Calculated properties

## A15 trichromium silicide, -3.6% biaxial strain in the (111) plane
GGA-PBE results
lattice constant a: 4.450 Å
density: 6.955 g/cm³
mean distance to the nearest neighbour: 2.281 Å
shortest distance from Cr to its first shell of neighbours: 2.225 Å
longest distance from Cr to its first shell of neighbours: 2.825 Å
strain normal to the (111) plane: 2.698 %
measured: unstrained Cr3Si (A15, Pm-3n): a = 4.555 Å, density = 6.52 g/cm³ (pycnometric)

## HfTiN2 (space group P4/mmm), +0.8% uniaxial strain along [110]
GGA-PBEsol results
lattice constant a: 3.104 Å
lattice constant c: 4.361 Å
density: 10.05 g/cm³
mean distance to the nearest neighbour: 2.180 Å
shortest distance from N to its first shell of neighbours: 2.180 Å
longest distance from N to its first shell of neighbours: 2.205 Å

## ordered In₀.₅Al₀.₅N (space group P3m1), +2% uniaxial strain along [0001]
GGA-PBE results
lattice constant a: 3.321 Å
lattice constant c: 5.610 Å
density: 5.261 g/cm³
mean distance to the nearest neighbour: 1.977 Å
shortest distance from In to its first shell of neighbours: 2.124 Å
longest distance from In to its first shell of neighbours: 2.229 Å

## Pt₆ZnSn (space group P4/mmm), -1.2% uniaxial strain along [001]
GGA-PBE results
lattice constant a: 5.674 Å
lattice constant c: 3.949 Å
density: 17.69 g/cm³
mean distance to the nearest neighbour: 2.796 Å
shortest distance from Sn to its first shell of neighbours: 2.837 Å
longest distance from Sn to its first shell of neighbours: 2.844 Å

## CuNi3Sn2Bi (space group Cm), -1% uniaxial strain along [001]
GGA-PBEsol results
lattice constant a: 11.97 Å
lattice constant b: 4.003 Å
lattice constant c: 5.173 Å
density: 9.691 g/cm³
mean distance to the nearest neighbour: 2.514 Å
shortest distance from Bi to its first shell of neighbours: 2.526 Å

## CdHgZnTe₃ (space group Imm2)
r2SCAN meta-GGA results
lattice constant a: 4.519 Å
lattice constant b: 4.528 Å
lattice constant c: 19.35 Å
density: 6.384 g/cm³
mean distance to the nearest neighbour: 2.752 Å
shortest distance from Te to its first shell of neighbours: 2.678 Å

## Cs2Tl2I3Cl3 (space group R3m), -0.5% biaxial strain in the (0001) plane
GGA-PBEsol results
lattice constant a: 8.255 Å
lattice constant c: 20.20 Å
density: 4.853 g/cm³
mean distance to the nearest neighbour: 2.987 Å
shortest distance from I to its first shell of neighbours: 2.926 Å
longest distance from I to its first shell of neighbours: 3.298 Å

## ordered W₀.₅Mo₀.₅O₃ (space group P4/n), +0.5% biaxial strain in the (001) plane
GGA-PBE results
lattice constant a: 5.305 Å
lattice constant c: 8.137 Å
density: 5.450 g/cm³
mean distance to the nearest neighbour: 1.822 Å
shortest distance from W to its first shell of neighbours: 1.749 Å
longest distance from W to its first shell of neighbours: 1.916 Å

## FeAl2F9 (space group P-3m1), -2% biaxial strain in the (0001) plane
GGA-PBE results
lattice constant a: 5.183 Å
lattice constant c: 6.646 Å
density: 3.015 g/cm³
mean distance to the nearest neighbour: 1.830 Å
shortest distance from Fe to its first shell of neighbours: 1.942 Å
longest distance from Fe to its first shell of neighbours: 1.942 Å

## Sr₃ZrTi₂O₉ (space group Cmmm), -1.5% biaxial strain in the (001) plane
r2SCAN meta-GGA results
lattice constant a: 5.552 Å
lattice constant b: 16.66 Å
lattice constant c: 4.051 Å
density: 5.263 g/cm³
mean distance to the nearest neighbour: 2.097 Å
shortest distance from Ti to its first shell of neighbours: 1.906 Å

## Zn₃SeTe₂ (space group Imm2)
GGA-PBEsol results
lattice constant a: 4.197 Å
lattice constant b: 12.58 Å
lattice constant c: 5.917 Å
density: 5.638 g/cm³
mean distance to the nearest neighbour: 2.509 Å

## Pb₂ZnS₂Te (space group I4mm), at 3 GPa
GGA-PBE results
lattice constant a: 3.988 Å
lattice constant c: 20.50 Å
density: 6.840 g/cm³
mean distance to the nearest neighbour: 2.695 Å
shortest distance from S to its first shell of neighbours: 2.289 Å
longest distance from S to its first shell of neighbours: 2.960 Å

## Ca4LaCo5 (space group P21/m)
GGA-PBE results
lattice constant a: 5.652 Å
lattice constant b: 3.978 Å
lattice constant c: 20.12 Å
β of the conventional cell: 94.50 °

## Zr₂Ge₂TeO (space group P4mm)
GGA-PBE results
lattice constant a: 3.537 Å
lattice constant c: 9.078 Å
density: 6.892 g/cm³
mean distance to the nearest neighbour: 2.637 Å
shortest distance from Zr to its first shell of neighbours: 2.538 Å
longest distance from Zr to its first shell of neighbours: 2.913 Å

## LaY2NbO7 (space group Cmcm)
GGA-PBE results
lattice constant a: 10.69 Å
lattice constant b: 7.479 Å
lattice constant c: 7.632 Å
density: 5.681 g/cm³
mean distance to the nearest neighbour: 2.108 Å

## SrMn₂BiO₆ (space group I4mm), no spin
GGA-PBEsol results
lattice constant a: 5.489 Å
lattice constant c: 7.261 Å
density: 7.627 g/cm³
mean distance to the nearest neighbour: 1.983 Å

## FeCo9 (space group P-6m2), +4.5% uniaxial strain along [1-100]
GGA-PBE results
lattice constant a: 2.564 Å
lattice constant c: 20.13 Å
density: 8.776 g/cm³
mean distance to the nearest neighbour: 2.446 Å
shortest distance from Co to its first shell of neighbours: 2.446 Å
longest distance from Co to its first shell of neighbours: 2.573 Å

## ordered CrW₀.₅Mo₀.₅N₂ (space group P3m1), -2.4% biaxial strain in the (0001) plane
GGA-PBEsol results
remark: doubtful
lattice constant a: 2.707 Å
lattice constant c: 21.82 Å
density: 10.55 g/cm³
mean distance to the nearest neighbour: 2.047 Å
shortest distance from Mo to its first shell of neighbours: 2.138 Å
longest distance from Mo to its first shell of neighbours: 2.197 Å

## pyrolusite (manganese(IV) oxide), +1.5% uniaxial strain along [110]
GGA-PBEsol results
lattice constant a: 4.411 Å
lattice constant c: 2.817 Å
density: 5.269 g/cm³
mean distance to the nearest neighbour: 1.868 Å
shortest distance from O to its first shell of neighbours: 1.863 Å
longest distance from O to its first shell of neighbours: 1.905 Å
measured: unstrained MnO2 (pyrolusite (β, rutile type), P42/mnm): a = 4.39, c = 2.87 Å; unstrained MnO2 (rutile, P42/mnm): density = 5.026 g/cm³

## Zr₂Nb₃N₅ (space group R3̄m)
GGA-PBE results
lattice constant a: 3.181 Å
lattice constant c: 38.67 Å
density: 7.808 g/cm³
mean distance to the nearest neighbour: 2.234 Å

## Cr₃Fe₃Sn₂ (space group P6̄m2), -2% uniaxial strain along [0001]
GGA-PBE results
lattice constant a: 5.533 Å
lattice constant c: 4.261 Å
density: 8.245 g/cm³
mean distance to the nearest neighbour: 2.479 Å
shortest distance from Sn to its first shell of neighbours: 2.772 Å
longest distance from Sn to its first shell of neighbours: 2.831 Å

## Na₃VAs₂ (space group Ibam)
GGA-PBE results
lattice constant a: 6.860 Å
lattice constant b: 13.67 Å
lattice constant c: 6.027 Å

## CdHgAsI (space group R3m), +1.5% biaxial strain in the (11-20) plane
GGA-PBE results
lattice constant a: 4.630 Å
lattice constant c: 23.59 Å
density: 5.939 g/cm³
mean distance to the nearest neighbour: 2.713 Å
shortest distance from I to its first shell of neighbours: 3.077 Å
longest distance from I to its first shell of neighbours: 3.355 Å

## β-trilithium vanadate, +1.5% biaxial strain in the (001) plane
GGA-PBEsol results
lattice constant a: 6.389 Å
lattice constant b: 5.505 Å
lattice constant c: 4.848 Å
density: 2.644 g/cm³
mean distance to the nearest neighbour: 1.810 Å
shortest distance from V to its first shell of neighbours: 1.713 Å
measured: Li3VO4 (Pmn21): a = 6.336, b = 5.456, c = 4.96 Å (powder X-ray diffraction, on the paper's own axes)

## LiSbTi₂S₆ (space group R3), +0.75% uniaxial strain along [0001]
GGA-PBE results
lattice constant a: 6.266 Å
lattice constant c: 17.97 Å
density: 3.398 g/cm³
mean distance to the nearest neighbour: 2.429 Å
shortest distance from S to its first shell of neighbours: 2.376 Å
longest distance from S to its first shell of neighbours: 2.793 Å

## SnSi₂Ge₃ (space group P3m1), +1% biaxial strain in the (0001) plane
r2SCAN meta-GGA results
lattice constant a: 4.093 Å
lattice constant c: 9.937 Å
density: 4.524 g/cm³
mean distance to the nearest neighbour: 2.439 Å
shortest distance from Si to its first shell of neighbours: 2.386 Å
longest distance from Si to its first shell of neighbours: 2.479 Å

## CoCuHg4 (space group P6222)
GGA-PBE results
lattice constant a: 5.440 Å
lattice constant c: 13.80 Å

## LiVOF₂ (space group C2/c)
PBE+U results
lattice constant a: 9.755 Å
lattice constant b: 8.900 Å
lattice constant c: 5.320 Å
β of the conventional cell: 98.60 °

## Ba₂BiTaO₆ (space group P4/mmm)
DFT-LDA results
lattice constant a: 4.242 Å
lattice constant c: 8.526 Å
density: 8.232 g/cm³
mean distance to the nearest neighbour: 2.235 Å

## ordered Ge₀.₂₅Si₀.₇₅ (space group R3m), +4.5% biaxial strain in the (0001) plane
GGA-PBE results
lattice constant a: 4.096 Å
lattice constant c: 18.89 Å
density: 2.847 g/cm³
mean distance to the nearest neighbour: 2.405 Å
shortest distance from Si to its first shell of neighbours: 2.370 Å
longest distance from Si to its first shell of neighbours: 2.487 Å

## Ta₂Si₄C₅ (space group R3̄m), at 3 GPa
rVV10 results
lattice constant a: 3.084 Å
lattice constant c: 45.49 Å
density: 7.103 g/cm³
mean distance to the nearest neighbour: 1.962 Å
shortest distance from Si to its first shell of neighbours: 1.856 Å
longest distance from Si to its first shell of neighbours: 1.934 Å

## ordered Rb₁.₅Na₀.₅NiF₄ (space group P3̄m1)
PBE+U results
lattice constant a: 6.083 Å
lattice constant c: 7.979 Å